1. L12 CrPt3, (001) biaxial strain, ε = +1.5%: hybrid DFT (HSE06) near-Fermi-level density of states (DOS, window half-width ≈ 0.2 eV) 0.797 states/eV per atom, spin polarisation near the Fermi level 33.09 %, maximum local spin moment 3.482 μ_B, elastic strain energy -1.237 meV atom⁻¹, average in-plane stress (σ_xx + σ_yy)/2 (tensile > 0) 2.284 GPa; vs observed: unstrained CrPt3 (Pm-3m): ordered moment 2.22 μB (for Cr, 300 K, ordered alloy)
2. CrCuTe4 [P2/m, No. 10], (100) biaxial strain, ε = -1.5%: hybrid DFT (HSE06) theoretical band gap 0.00 eV
3. ordered In0.5Al0.5P0.75Sb0.25 [Cm, No. 8]: SevenNet-l3i5 (machine-learned potential) Θ_D (elastic) 311.1 K
4. RuWO5 [I4mm, No. 107]: DFT (r2SCAN) (remark: doubtful) ΔE_f -1.45 eV atom⁻¹
5. AlP [P4_2/mnm, No. 136], +1.5% equibiaxial strain in (100), other strain components zero: DFT (PBEsol) elastic strain energy 5.507 meV atom⁻¹, average in-plane stress (σ_xx + σ_yy)/2 (tensile > 0) 2.703 GPa
6. Ga2AlN3 [I-4m2, No. 119], (110) biaxial strain, ε = -2.25%: DFT (r2SCAN) a-axis length 3.158 Å, lattice parameter c 13.05 Å, ρ_calc 5.325 g/cm^3, ⟨d_NN⟩ 1.907 Å, minimum distance from Al to its nearest neighbors 1.881 Å, maximum distance from Al to its first-shell neighbors 1.881 Å
7. BaSb2O6 [C2/m, No. 12]: r2SCAN+D3(BJ) ΔE_f -1.96 eV atom⁻¹
8. Sc6CoRu3Ni2 [I4mm, No. 107]: DFT (PBEsol) ΔE_f -0.52 eV atom⁻¹
9. Rb2VCl3F [Immm, No. 71], +1.6% uniaxial strain parallel to [001]: DFT (r2SCAN) (remark: not the ground state) lowest optical phonon frequency at Γ (imaginary shown as negative) 48.00 cm-1
10. RuAl [P2/m, No. 10]: DFT (PBEsol) (remark: doubtful: it relaxed to a cell whose proportions differ from the given one's by over 8%) mean atomic volume 13.2 A^3/atom; vs observed: RuAl (Pm-3m): volume 13.39 Å³/atom (diffraction)
11. LiScSTe [P3m1]: rSCAN theoretical direct gap E_g,dir 1.582 eV
12. ordered Hg0.5Zn0.5Se0.5S0.5 [Cc, No. 9], -1.2% uniaxial strain parallel to [010]: DSH theoretical band gap 1.56 eV
13. SrAl2PtPb [I4mm, No. 107]: r2SCAN+SOC near-Fermi-level density of states (DOS, window half-width ≈ 0.2 eV) 0.337 states/eV per atom
14. HgCu4 [I4/m, No. 87]: DFT (r2SCAN) a-axis length 6.007 Å, lattice parameter c 3.689 Å, ρ_calc 11.35 g/cm^3, ⟨d_NN⟩ 2.562 Å, minimum distance from Cu to its nearest neighbors 2.531 Å, maximum distance from Cu to its first-shell neighbors 2.766 Å
15. CdPbBr6 [R-3, No. 148]: hybrid DFT (HSE06) ΔE_f -0.65 eV atom⁻¹
16. AgBi3O6 [P2/m]: hybrid DFT (HSE06) average distance between Bi and its 6 nearest neighbours 2.427 Å